Computed values

compound & space group & case & method & result & experiment \\
\hline
Fe$_2$NiPt & Cmmm, no. 65 & neutral Pt monovacancy (V$_\text{Pt}$), 32-atom host supercell, chemical potentials taken from the elemental phases & DFT-PBEsol & defect formation energy 2.68 eV & - \\
(110)-oriented GeRu$_2$Zn surface & P4/mmm, no. 123 & 4.2-Å-thick slab & r2SCAN+rVV10 & work function 4.79 eV & - \\
NbMoReS6 & Cm & sheet, 3 layers & r2SCAN+D3(BJ)-ATM & computed band gap 0.72 eV & - \\
Ge$_2$PbSi & R3m, no. 160 & neutral H interstitial defect (H$_\text{i}$), supercell size: 28 atoms & DFT-PBE & density of states within about 0.4 eV of the Fermi level 0.228 states/eV per atom & - \\
(11-20)-oriented AsGaInSb surface & R3m, no. 160 & 4.4-Å-thick slab & DFT-PBEsol & surface energy 0.38 J/m² & - \\
ordered CdS$_{0.5}$Te$_{0.5}$ & P3m1, no. 156 & - & DFT (LDA) & lattice constant a 4.303 Å; lattice constant c 7.081 Å; density 5.624 g/cm³; mean distance to the nearest neighbour 2.573 Å; shortest distance between two atoms 2.495 Å & - \\
Al$_2$As$_2$GaInSb$_2$ & Fmm2, no. 42 & - & DFT-PBE & shear modulus (Hill average) 29.98 GPa; Young's modulus (Hill average) 75.35 GPa; highest zone-centre vibration of the computed cell 323.1 cm⁻¹; energy of mixing from GaAlAsSb and InAlAsSb in the Pmm2 structure -0.589 meV/atom & - \\
(11-20)-oriented ordered InP$_{0.5}$As$_{0.5}$ surface & R3m, no. 160 & 8.6-Å-thick slab & PBEsol+D3(BJ) & electron affinity 4.14 eV & - \\
(0001)-oriented ω-titanium surface & - & 15.8-Å-thick slab & DFT-PBEsol & surface energy 2.67 J/m² & Ti (phase not stated): mean surface energy = 1.7 J/m² (high temperature, printed temperature unit doubtful) \\
NiAs-type MnSe & P63/mmc & - & DFT-PBE & lattice constant a 3.787 Å; lattice constant c 6.178 Å & a = 3.87, c = 6.3 Å (NiAs type, powder, 4.2 K, neutron diffraction) \\
(010)-oriented GeSiW surface & Pmmn, no. 59 & 4.0-Å-thick slab & DFT-PBEsol & density of states within about 0.2 eV of the Fermi level 1.089 states/eV per atom & - \\
(11-20)-oriented CInNbTi surface & P-6m2, no. 187 & 7.9-Å-thick slab & DFT-PBE & density of states within about 0.2 eV of the Fermi level 0.561 states/eV per atom & - \\
zinc-blende aluminum arsenide & F-43m, no. 216 & - & PW91 & volume 23.5 Å³ per atom & volume = 22.67 Å³/atom (diffraction) \\
(11-20)-oriented ordered Sn$_{0.25}$Si$_{0.75}$ surface & P3m1, no. 156 & H-terminated 4.0 Å slab & DFT-r2SCAN & ionization potential 5.66 eV & - \\
orthorhombic BaI2 & Pnma & (001) surface, 5.4 Å film & SevenNet-0+D3(BJ) (machine-learned potential) & surface energy 0.17 J/m² & - \\
Al$_5$GaN$_6$ & P31m, no. 157 & - & DFT-PBE & computed widest gap near the Fermi level 3.861 eV; computed gap between filled and empty levels 3.861 eV & - \\
HfNbCN & R3m & B substituting for C, 1 in 7 & AM05 & density of states within about 0.4 eV of the Fermi level 0.318 states/eV per atom & - \\
Al$_2$InN$_4$Sc & I-4, no. 82 & - & DFT-r2SCAN & computed widest gap near the Fermi level 3.013 eV; computed gap between filled and empty levels 3.013 eV & - \\
AgC & P63/mmc & - & DFT-r2SCAN & density 6.497 g/cm³; mean distance to the nearest neighbour 1.946 Å; mean distance from C to its 2 nearest neighbours 1.298 Å & - \\
CoNi2Si6 & P-3m1 & neutral Si-on-Co antisite, 36-atom cell & DFT (LDA) & density of states within about 0.4 eV of the Fermi level 0.300 states/eV per atom & - \\
Ag2Cu3Al5 & C2/m & (010) surface, 4.1 Å film & PBE+D3(BJ) & work function 4.48 eV & - \\
Cl$_4$Cr$_3$InO$_4$ & Pmm2, no. 25 & - & r2SCAN+rVV10 & net moment 0.75 μB per atom & - \\
La2HfTiO7 & Imma & - & MACE-MPA-0 (machine-learned potential) & bulk modulus 179 GPa & - \\
GaIn$_3$SSe$_3$ & P3m1, no. 156 & - & PBE+D3(BJ) & lattice constant a 3.922 Å; lattice constant c 16.54 Å & - \\